Calculated properties

[GW (G0W0@PBE)] cubic Cu2O [Pn-3m, No. 224], uniaxial ε_[111] = +3%, ε⊥ = 0: computed direct band gap = 1.320 eV; vs expt.: unstrained Cu2O (Pn-3m): band gap 2.02 eV
[r2SCAN] LiZn2 [P6/mmm]: mean atomic volume = 14.6 Å³/atom
[PBEsol] trigonal ordered ReS1.5Se0.5 [P3m1, No. 156]: electronic density of states near the Fermi level (within about 0.2 eV) = 0.737 states/eV per atom
[PBEsol] orthorhombic Al2GaP3 [Imm2, No. 44], using the GaAl2As3 cell parameters (remark: without LO-TO splitting): highest Γ-point phonon frequency = 376 1/cm
[PBEsol] PtNi4 [C2/m], spins alternating (010) planes: net magnetic moment μ = 0.00 μ_B/atom
[PBE] rhombohedral Mg2GeZnO4 [R3m, No. 160]: formation energy from the elements = -1.77 eV/atom
[MACE-MPA-0 (machine-learned potential)] tetragonal ordered CdS0.5Se0.5 [P-4m2, No. 115], +2.4% [100]/[001] shear strain (remark: without LO-TO splitting): highest Γ-point phonon frequency = 227 1/cm
[PBE] cubic GaAs, -1% isotropic strain within the (001) plane: mean atomic volume = 23.7 Å³/atom; vs expt.: unstrained GaAs (F-43m): volume 22.59 Å³/atom (diffraction)
[PBE] tetragonal ordered InP0.5As0.5 [P-4m2, No. 115], +1% isotropic strain within the (110) plane: unit cell dimension a = 4.295 Å, lattice constant c = 6.131 Å, crystal density = 4.928 g/cc, mean nearest-neighbour (NN) spacing = 2.623 Å, shortest bond length from P to its first coordination sphere = 2.608 Å, maximum first-shell P–neighbour separation r_max = 2.608 Å
[PBE] fcc Ir [Fm-3m], +1.5% biaxial strain in the (111) plane: electronic density of states near the Fermi level (within about 0.2 eV) = 0.990 states/eV per atom, avg. Fermi velocity vF = 7.432 10⁵ m/s, E(ε) − E(0) = 14.44 meV/atom, mean in-plane stress (negative in compression) = 10.37 GPa
[AM05] cubic SrF2 [Fm-3m]: mean atomic volume = 16.3 Å³/atom; vs expt.: volume 15.54 Å³/atom (diffraction)
[PBE+D3(BJ)] orthorhombic LaAs2 [Cmce, No. 64]: formation energy from the elements = -1.04 eV/atom